Formula; Symmetry; Case; Theory; Remark; Result; expt.
Bi6O12Te; R-3; sulfur incorporated on the oxygen sublattice (next to 1 Te), 1 out of 24; B3LYP; -; "calculated widest DOS gap near the Fermi level EF 3.669 eV; calculated gap between the highest occupied and lowest unoccupied levels 3.669 eV"; -
CdCl6CsSc; P312; neutral cadmium self-interstitial, supercell size: 27 atoms; PBEsol; -; "calculated widest DOS gap near the Fermi level EF 1.974 eV; calculated gap between the highest occupied and lowest unoccupied levels 1.497 eV"; -
Cs2I5STa; I4mm; bromine incorporated on the sulfur sublattice, 1 out of 4; DD-RSH-CAM; doubtful; calculated widest DOS gap near the Fermi level EF 2.029 eV; -
rocksalt gallium(III) nitride; Fm-3m; vanadium incorporated on the gallium sublattice, 1 out of 16; HSE06; doubtful; calculated widest DOS gap near the Fermi level EF 1.035 eV; undoped GaN (P63mc): band gap 3.34 eV
KMgCuS2; P2/c; neutral Cu vacancy, 40-atom cell; LDA; -; "calculated widest DOS gap near the Fermi level EF 1.904 eV; calculated gap between the highest occupied and lowest unoccupied levels 0.427 eV"; -
Ga8S2Se5Te; P3m1; neutral selenium vacancy (site 5 of 5), supercell size: 48 atoms; HSE06+D3(BJ); -; "calculated widest DOS gap near the Fermi level EF 0.523 eV; calculated gap between the highest occupied and lowest unoccupied levels 0.523 eV"; -
GaIn3S3Te; Pm; neutral indium-on-gallium antisite, supercell size: 32 atoms; LDA; -; "calculated widest DOS gap near the Fermi level EF 1.008 eV; calculated gap between the highest occupied and lowest unoccupied levels 1.008 eV"; -
β-B3Si; -; oxygen incorporated on the boron sublattice (site 2 of 4), 1 out of 48; HSE06; -; "calculated widest DOS gap near the Fermi level EF 1.044 eV; calculated gap between the highest occupied and lowest unoccupied levels 0.000 eV"; undoped B3Si (Imma): band gap 2.0 eV (diffuse reflectance)